{"compound": "Ge5Si", "space_group": "Cm", "system": "B substituting for Ge (next to 2 Ge and 2 Si), under +1% of biaxial strain in the (001) plane, 1 in 25", "method": "GGA-PBE", "computed energy gap between occupied and unoccupied states [eV]": 0.000}
{"compound": "LaLuN2(110) surface", "space_group": "P4/mmm", "system": "thickness t = 5.0 Å", "method": "GGA-PBEsol", "ionization energy [eV]": 2.0}
{"compound": "InGaAl2N4(010) surface", "space_group": "Cm", "system": "thickness t = 4.9 Å", "method": "GGA-PBE", "γ_surf [J/m^2]": 1.7}
{"compound": "Pb5S3SeTe", "space_group": "R3m", "method": "r²SCAN", "remark": "doubtful", "electron band mass [m₀]": 0.16}
{"compound": "L12 FeNi3", "space_group": "Pm-3m", "observed": "FeNi3 (phase not stated): Debye temperature = 400 K (calorimetric, approximate value, specific heat)", "method": "PET-OMat-S (machine-learned potential)", "longitudinal sound speed in the polycrystalline material [km/s]": 5.739, "v_t (polycrystal) [km/s]": 3.298, "elastic Debye temperature θ_D [K]": 490.3}
{"compound": "TiV2W3N6", "space_group": "Imm2", "method": "GGA-PBE", "electronic DOS in a window of about ±0.4 eV centered on the Fermi energy [states/eV per atom]": 0.374, "energy of mixing ΔE_mix (reference states: VWN2 and TiWN2, both in space group Imm2) [meV/atom]": -0.854}
{"compound": "Mg2Zn3O5", "space_group": "Imm2", "method": "GGA-PBE", "formation energy per atom [eV per atom]": -2.0}
{"compound": "Ti2SiGeO8", "space_group": "Immm", "method": "r²SCAN", "average nearest-neighbor distance around Si (CN = 6) [Å]": 1.810}
{"compound": "cubic cadmium telluride(110) surface", "space_group": "F-43m", "system": "thickness t = 9.1 Å", "observed": "ionisation energy = 5.78 eV ((110) face)", "method": "HSE", "ionization energy [eV]": 5.7}
{"compound": "alpha-germanium monosulfide", "system": "2D sheet, layer count 3", "method": "rev-vdW-DF2", "⟨d_NN⟩ [Å]": 2.443, "thickness between the outermost atoms [Å]": 13.19, "average spacing between adjacent layers [Å]": 5.282}
{"compound": "2H-tungsten diselenide", "space_group": "P63/mmc", "system": "neutral point defect Li_i, Se-rich case, periodic cell with 24 atoms", "method": "rev-vdW-DF2", "energy of formation [eV]": -0.1}
{"compound": "wurtzite GaN", "space_group": "P63mc", "system": "neutral Ga interstitial, under +1% of biaxial strain in the (0001) plane, 36-atom cell, N-rich", "method": "PET-MAD-S 1.6 (machine-learned potential)", "energy of formation [eV]": 8.6}
{"compound": "rhombohedral germanium telluride", "observed": "formation enthalpy = -49.5 kJ/mol (powder, 298 K)", "method": "RPBE", "formation energy per atom [eV per atom]": -0.1}
{"compound": "GeSi5C6", "space_group": "P3m1", "method": "mBJ", "computed widest band gap in the vicinity of the Fermi level [eV]": 2.625, "computed energy gap between occupied and unoccupied states [eV]": 2.625}
{"compound": "GaSc3O6", "space_group": "R-3", "system": "neutral point defect V_Ga, periodic cell with 40 atoms", "method": "GGA-PBE", "total magnetization of the cell [μ_B]": 3, "largest atomic spin magnetic moment [μ_B]": 0.315}
{"compound": "molybdenum trioxide", "system": "2D sheet", "method": "GGA-PBEsol", "ionization energy [eV]": 8.5}